WO2F2 [Pmc21], +1% biaxial strain in the (100) plane by DFT-LDA → hole effective mass (harmonic mean over directions) 1.643 mₑ, E_strained − E_unstrained 2.622 meV atom⁻¹, mean in-plane stress σ∥ (positive = tensile) 2.198 GPa
rock-salt CsCl [Fm-3m], -1% biaxial strain in the (001) plane by GW (G₀W₀@PBE) → calculated minimum direct energy gap 7.660 eV; vs measured: unstrained CsCl (Pm-3m): band gap 8.3 eV
bcc Co by WC → near-Fermi-level density of states (DOS, window half-width ≈ 0.2 eV) 1.515 states/eV per atom, average Fermi velocity 3.177 10⁵ m/s, spin polarization near the Fermi level -79.99 %, maximum spin magnetic moment on a single atom 1.790 μB; vs measured: Co (Im-3m): ordered moment 1.7 μB (film, for Co)
SnSe2, sheet by hybrid DFT (HSE06) → electron affinity (EA) 5.02 eV
Sn4AlInN2 [P-6m2] by DFT-LDA → E_form 0.25 eV per atom
Mg4ReN4 [P-43m] by DFT (PBEsol) → magnetization M 0.21 μB per atom
B₄P₂AsSb [Cm] by GFN1-xTB (tight binding) (remark: without LO-TO splitting) → highest Γ-point phonon frequency 764 1/cm
SnSi₅Ge₆ [Cm] by rev-vdW-DF2 (remark: doubtful) → effective mass of electrons 0.27 mₑ